| Crystal | Space group | System | Method | Volume per atom [Å3/atom] | measured |
|---|---|---|---|---|---|
| Mo<sub>2</sub>NiPt | Pmm2, no. 25 | - | r²SCAN | 14.1 | - |
| BaS<sub>4</sub>Sc<sub>4</sub>Se<sub>4</sub>Sr | C222, no. 21 | under 4 GPa pressure | r²SCAN | 26.1 | - |
| AsNb | I4<sub>1</sub>md, no. 109 | - | vdW-DF3-opt2 | 17.4 | volume 17.39 Å³/atom (diffraction) |
| GaAlAsSb | Pmm2 | -1% biaxial strain in the (001) plane | LAK | 26.8 | - |
| Ge<sub>3</sub>S<sub>2</sub>Sn<sub>3</sub>Te<sub>4</sub> | Cm, no. 8 | - | PBE0 | 28.4 | - |
| CuGe<sub>3</sub>NiO<sub>8</sub> | Cm, no. 8 | -2.25% isotropic strain within the (100) plane | GGA-PBEsol | 10.0 | - |
| Al<sub>5</sub>AsGaP<sub>5</sub> | Cm, no. 8 | - | PET-OMAD-S (machine-learned potential) | 20.8 | - |
| AlGaInP<sub>3</sub> | Cm, no. 8 | - | r²SCAN | 22.0 | - |